tetragonal HfTa2CN2 (space group I4mm) was studied in HSE12s+SOC, where its cell volume per atom equals 11 Å^3/atom. Within r2SCAN+rVV10, monoclinic SnPbS2 (space group Pm) is found to have a cell volume per atom of 25 Å^3/atom. La2Pd2SnAs (space group P-6m2) (at 2 GPa) was studied in rVV10, where its cell volume per atom equals 24 Å^3/atom. tetragonal ordered Mg0.25Cd0.75At2 (space group I-42m) was studied in LDA, where its cell volume per atom equals 41 Å^3/atom. Cu4Al3 (space group Immm) was studied in PBEsol, where its cell volume per atom equals 13 Å^3/atom. cubic CaAgBi (space group F-43m) was studied in r2SCAN, where its cell volume per atom equals 28 Å^3/atom. cubic Cd3In (space group Pm-3m) was studied in HSEsol, where its cell volume per atom equals 22 Å^3/atom. Within PBEsol+D3(BJ), tetragonal ordered Mg0.5Zn0.5O (space group P4/mmm) (uniaxial [110] strain of +1%) is found to have a cell volume per atom of 9 Å^3/atom. Within HSE06, trigonal Pd3Cu2Ag (space group P-3m1) is found to have a cell volume per atom of 15 Å^3/atom. orthorhombic Ru2AgCu3 (space group Amm2) was studied in PET-OMat-S (machine-learned potential), where its cell volume per atom equals 14 Å^3/atom. Within SOGGA, tetragonal BeCdO2 (space group I-42d) (at a pressure of 6 GPa) is found to have a cell volume per atom of 10 Å^3/atom. Within rVV10, monoclinic Y4AsP2Se (space group P2/m) is found to have a cell volume per atom of 24 Å^3/atom. hexagonal Zr6NiGa2 (space group P-62m) (at a pressure of 6 GPa) was studied in HSE06, where its cell volume per atom equals 19 Å^3/atom. B19 VPt (space group Pmma) was studied in MEAM (force field), where its cell volume per atom equals 14 Å^3/atom. Experimentally, VPt (P4/mmm) has a volume of 14.08 Å³/atom (diffraction). Within EAM (force field), tetragonal FeCu5Pt2 (space group I4/mmm) (remark: not the ground state) is found to have a cell volume per atom of 12 Å^3/atom. tetragonal YSi2 (space group I4/mmm) was studied in PBEsol, where its cell volume per atom equals 21 Å^3/atom. When YSi2 (P6/mmm) is measured, the volume is 17.71 Å³/atom (diffraction). Within r2SCAN50, tetragonal Cs2YbCl4 (space group I4/mmm) (under biaxial strain of +1.5% in the (001) plane) is found to have a cell volume per atom of 37 Å^3/atom. Within rVV10, monoclinic SnGeSeTe (space group P21/m) (uniaxial [010] strain of +1%) is found to have a cell volume per atom of 30 Å^3/atom. Within HSE06, tetragonal Ir2CuZn (space group P4mm) is found to have a cell volume per atom of 14 Å^3/atom. rhombohedral LaGaO3 (space group R-3c) (at a pressure of 15 GPa) was studied in AM05, where its cell volume per atom equals 11 Å^3/atom. Experiment gives LaGaO3 (R-3c) at ambient pressure a volume of 11.91 Å³/atom (diffraction). Within B1WC, tetragonal TaP (space group I41md) (uniaxial [110] strain of -2.4%) is found to have a cell volume per atom of 15 Å^3/atom. tetragonal Cs2TeO4 (space group I-42m) was studied in LDA, where its cell volume per atom equals 31 Å^3/atom. hexagonal ordered W0.25Mo0.75Se2 (space group P-6m2) was studied in GFN1-xTB (tight binding) (remark: doubtful: it relaxed to a cell whose proportions differ from the given one's by over 8%), where its cell volume per atom equals 20 Å^3/atom. rhombohedral Hf2ZrCN (space group R3m) was studied in PET-MAD-S 1.6 (machine-learned potential), where its cell volume per atom equals 15 Å^3/atom.